Formula, System, lab value, Functional, "r2SCAN-BTE phonon thermal conductivity at room temperature, maximised over all directions [W/(m·K)]", "Average LTC at room temperature excluding isotope scattering, from r2SCAN Boltzmann transport calculations [W/(m·K)]", "Four-phonon scattering rate of heat-carrying phonons normalized to their total rate at room temperature (Boltzmann equation, r2SCAN functional) [%]", Phonon MFP at 50% of cumulative κL at room temperature from the Boltzmann transport equation with r2SCAN [nm], "κL along a at room temperature (BTE, r2SCAN) [W/(m·K)]", "Component of the lattice thermal conductivity tensor along b at room temperature (DFT-r2SCAN, BTE) [W/(m·K)]"
α-lithium aluminate, temperature: 300, "LiAlO2 (P41212): thermal conductivity = 13.5 W/(m K) (300 K, experimental value quoted from Ortiz et al.)", r²SCAN, 30.59, 25.02, 15.0, 15.9, 30.59, 30.59